crystal; symmetry; system; theory; remark; result; observed
Cu4InY; F-43m; -; LDA; -; volume 14.6 Å³ per atom; -
CaClF; P63/mmc; -; GLLB-SC; -; calculated smallest direct gap 9.914 eV; -
strontium peroxide; I41/amd; -; revPBE; doubtful; density of states within about 0.4 eV of the Fermi level 0.526 states/eV per atom; -
Cl6VZr; Fm-3m; on the lattice of ZrTaCl6; PBEsol; -; "mean distance to the nearest neighbour 2.422 Å; mean distance from the V site to its 6 nearest neighbours 2.417 Å"; -
CO4Si; Cmmm; -; LDA; doubtful; hole mass (harmonic mean over directions) 1.600 m_e; -
MgMnO2; P3m1; -; rigid-ion Morse (force field); not the ground state; "shear modulus (Hill average) 21.24 GPa; Young's modulus (Hill average) 59.36 GPa; elastic constant C11 142.2 GPa; elastic constant C12 98.54 GPa; elastic constant C13 89.92 GPa; elastic constant C33 89.50 GPa"; -
tantalum ditelluride; -; two-dimensional structure; WC; doubtful; density of states within about 0.2 eV of the Fermi level 0.667 states/eV per atom; -
monoclinic hafnia; -; -; PBEsol; doubtful: it includes the strain energy of another functional's geometry; energy relative to the fluorite structure -60.15 meV/atom; -
2H-copper indium oxide; -; -; r2SCAN+D3(BJ); without LO-TO splitting; highest zone-center phonon frequency 733 cm⁻¹; CuInO2 (3-layer polytype, R-3m): highest zone-centre phonon 678 cm⁻¹ (powder, Raman)
Mg8S3Se3Te2; P3m1; -; LDA; -; formation energy -1.21 eV per atom; -
NbW2Mo; Imm2; +5.4% shear strain between [001] and [100]; r2SCAN; -; density of states within about 0.2 eV of the Fermi level 0.419 states/eV per atom; -
1T-TiTe2; P-3m1; -2.4% biaxial strain in the (0001) plane; r2SCAN+D3(BJ); -; "density of states within about 0.2 eV of the Fermi level 0.422 states/eV per atom; mean Fermi velocity 4.438 10⁵ m/s; energy relative to the unstrained cell 9.320 meV/atom; mean in-plane stress, positive in tension -2.307 GPa"; -
AsCa3Sb; Pmm2; +2% biaxial strain in the (001) plane, other dimensions held; vdW-DF-cx; -; mean electron effective mass 0.27 electron masses; -
NiPtTe2; R3m; +0.8% biaxial strain in the (0001) plane; PET-OMAD-S (machine-learned potential); -; "energy relative to the unstrained cell 1.375 meV/atom; mean in-plane stress, positive in tension 1.289 GPa"; -
cesium hafnium chloride; Fm-3m; +3% biaxial strain in the (110) plane, other dimensions held; PBEsol; -; "mean distance to the nearest neighbour 2.713 Å; shortest distance from Hf to its first shell of neighbours 2.441 Å; longest distance from Hf to its first shell of neighbours 2.445 Å"; -
BiAlO3; I4/mcm; -; PBE; -; mean electron effective mass 0.23 electron masses; -
Sb2VW; P-6m2; -; MACE-MPA-0 (machine-learned potential); doubtful: it relaxed to a cell whose proportions differ from the given one's by over 8%; bulk modulus 95 GPa; -
GaIn2P3; P3m1; +1.5% uniaxial strain along [0001]; PBEsol; -; "lattice constant a 4.039 Å; lattice constant c 10.11 Å; density 4.561 g/cm³; mean distance to the nearest neighbour 2.455 Å; shortest distance from P to its first shell of neighbours 2.369 Å; longest distance from P to its first shell of neighbours 2.567 Å"; -
Ge3Si2Sn; Cm; Cm order; r2SCAN; doubtful; mean electron effective mass 0.09 electron masses; -
CrGa2Mn; Fm-3m; -; LDA; -; formation energy 0.07 eV per atom; -
MoSeTe; -; two-dimensional structure; PBEsol; doubtful; ionization potential 4.85 eV; -
LiPb2O6I; Fm-3m; -; PBE; -; formation energy -0.97 eV per atom; -
Hg6SSe2Te3; P3m1; +5.4% shear strain between [0001] and [1-100]; PBEsol; -; calculated band gap 0.00 eV; -
MgNi4Si; P-6m2; -; SevenNet-l3i5 (machine-learned potential); -; volume 11.6 Å³ per atom; -